Calculated properties

We ran DFT-PBE on the (11-20) surface of CoPdNi (P3m1) (7.8 Å film) and found that its magnetic moment per atom is 0.95 Bohr magnetons per atom.
We ran hybrid DFT (HSE06) on the (11-20) surface of Ga3P2Sb (P3m1) (6.0 Å film) and found that its theoretical energy band gap is 0.79 eV. Experimentally, Ga3P2Sb (alloy, F-43m) has a band gap of 1.65 eV (film).
When a (001) film of W (about 14 Å thick) is calculated with DFT-PBEsol, the vacuum work function is 4.23 eV.
When Al substituting for Zn (Al_{Zn}) in MgZn2O3 (magnesium zinc oxide) (Imm2, #44) (on 1 of 10 sublattice sites) is calculated with DFT-PBE, the energy of substitution is -2.70 eV.
We ran rSCAN on the (11-20) surface of Mg5S3Se2 (R3m) (6.2 Å film) and found that its IP is 6.35 eV.
When the (11-20) surface of CuPt-ordered In2PAs (R3m) (6.3 Å film) is calculated with DFT (r2SCAN), the γ_surf is 0.68 J/m².
We ran vdW-DF-C09 on a 2D form of ordered W0.5Mo0.5STe (Cm, #8) (2-layer slab) (remark: doubtful) and found that its vacuum work function is 5.76 eV.
When a (001) slab of Ca2Ag7 intermetallic (Cmcm, #63) (7.1-Å-thick slab) is calculated with SCAN (remark: doubtful: it includes the strain energy of another functional's geometry), the γ_surf is 0.88 J/m².
We ran DFT-PBEsol on the (010) surface of TiVCo2Si2 (P21/m) (5.5 Å film) and found that its theoretical energy band gap is 0.00 eV.
We ran AM05 on CsKMnH6 (cesium potassium manganese hydride) (F-43m, #216) and found that its magnetic moment per atom is 0.33 Bohr magnetons per atom.
When Mg3SSe2 (P3m1, #156) is calculated with DFT (LDA) (remark: doubtful: it includes the strain energy of another functional's geometry), the formation energy is -1.31 eV/atom.
We ran PET-OMAD-S (machine-learned potential) on ordered InSb0.875As0.125 (Fmm2, #42) and found that its mean atomic volume is 33.8 A^3/atom.
We ran PET-OMAD-S (machine-learned potential) on a neutral C-on-Ge antisite defect (C_{Ge}) (3-fold site) in SnSi4C3Ge2 (Cm, #8) (30-site supercell, all Δμ = 0 relative to the elemental phases) and found that its E_form is -0.52 eV.
When Hf substituting for In (Hf_{In}) in InVC2 (indium vanadium carbide) (Cm, #8) (+1.5% biaxial strain in the (11-20) plane (indexed on the ordered cell), 11.1% Hf doping) is calculated with DFT-PBEsol, the length of lattice vector a is 5.984 Å, the cell length b is 3.344 Å, the lattice constant c is 5.863 Å, the average of the 4 shortest interatomic distances from the doping site is 2.155 Å and the volume change per atom is -0.403 %.
We ran HSE06@PBE on the ordered Ga0.8Al0.2P0.2As0.8(100) surface (Imm2, #44) (6.0-Å-thick slab) and found that its IP is 5.57 eV.
When a neutral Ge vacancy defect (v_{Ge}) (site 2 of 3) in SnSi3CGe3 (P3m1, #156) (32-site supercell, all Δμ = 0 relative to the elemental phases) is calculated with PET-OMAD-S (machine-learned potential), the E_form is 2.87 eV.
We ran DFT (r2SCAN) on cubic K2PtBr6 (Fm-3m) and found that its theoretical energy band gap is 1.31 eV.
When Cd substituting for Al (Cd_{Al}) (14-fold site) in IrCu2Al3 intermetallic (C2/m, #12) (on 1 of 12 sublattice sites) is calculated with DFT (LDA), the D(E) averaged from about 0.4 eV below to about 0.4 eV above EF is 0.239 states/eV per atom.
We ran DFT (r2SCAN) on a neutral O vacancy defect (v_{O}) (site 1 of 4) in ordered Sn0.75Ge0.25O2 (Pmmm, #47) (24-site supercell, all Δμ = 0 relative to the elemental phases) and found that its E_form is 4.31 eV.
When a (11-20) slab of InScZnO4 (indium scandium zinc oxide) (R3m, #160) (5.1-Å-thick slab) is calculated with DFT-PBEsol, the IP is 5.41 eV.
We ran DFT (LDA) on a neutral Si vacancy (site 2 of 2) in Ge2Si (P3m1) (24-atom cell) and found that its theoretical energy separation between the highest filled and lowest empty states is 0.000 eV.
When Ge substituting for Si (Ge_{Si}) (site 1 of 2) in PtPdSi2 (platinum palladium silicide) (P2_1/m, #11) (Ge doping level: 25%) is calculated with DFT (r2SCAN), the D(E) averaged from about 0.4 eV below to about 0.4 eV above EF is 0.248 states/eV per atom.
When CoAg (P4/nmm) is calculated with DFT-PBEsol, the minimum optical phonon frequency ω_min at the Γ point (imaginary modes negative) is 93.73 cm-1.
When a 2D form of C (carbon) (R-3m, #166) (5-layer slab) is calculated with rev-vdW-DF2, the vacuum work function is 4.46 eV. In the lab, C (graphene, P63/mmc) shows a work function of 4.6 eV (monolayer).
When the HAlO2(001) surface (Pa-3, #205) (11.9-Å-thick slab) is calculated with HSE06@PBE, the theoretical Eg^dir is 6.026 eV.
When AlBN2 (Amm2, #38) is calculated with r²SCAN+rVV10, the theoretical energy band gap is 3.61 eV.
When Al substituting for Na (Al_{Na}) in NaH (sodium hydride) (Fm-3m, #225) (on 1 of 16 sublattice sites) is calculated with HSE06@PBE, the theoretical largest eigenvalue gap in the neighborhood of the Fermi level is 2.179 eV and the theoretical energy separation between the highest filled and lowest empty states is 2.179 eV.
When Ti (titanium) (Fm-3m, #225) is calculated with revPBE, the D(E) averaged from about 0.4 eV below to about 0.4 eV above EF is 1.622 states/eV per atom.
We ran HSE06@PBE on Cd substituting for In (Cd_{In}) (site 4 of 4) in a sheet of ordered InSe0.75S0.25 (Cd doping level: 6.25%) and found that its theoretical largest eigenvalue gap in the neighborhood of the Fermi level is 1.498 eV, its theoretical energy separation between the highest filled and lowest empty states is 0.676 eV, its net spin magnetic moment per cell is 1 μ_B and its largest single-site spin moment (m_max) is 0.088 μ_B.
We ran LDA+U on a film, in (001) orientation, of MgO (magnesia) (approximately 8 Å thick, with Ni on the outermost Mg sites) and found that its conduction band minimum below the vacuum level is 3.02 eV.
We ran vdW-DF-C09 on BaMg2Sb2 (barium magnesium antimonide) (P4/nmm, #129) and found that its D(E) averaged from about 0.4 eV below to about 0.4 eV above EF is 0.358 states/eV per atom.
When the Na3As-type trisodium antimonide(10-10) surface (4.6-Å-thick slab) is calculated with WC, the conduction band minimum below the vacuum level is 2.35 eV. As measured, Na3Sb (P63/mmc) has an electron affinity of 2.1 eV.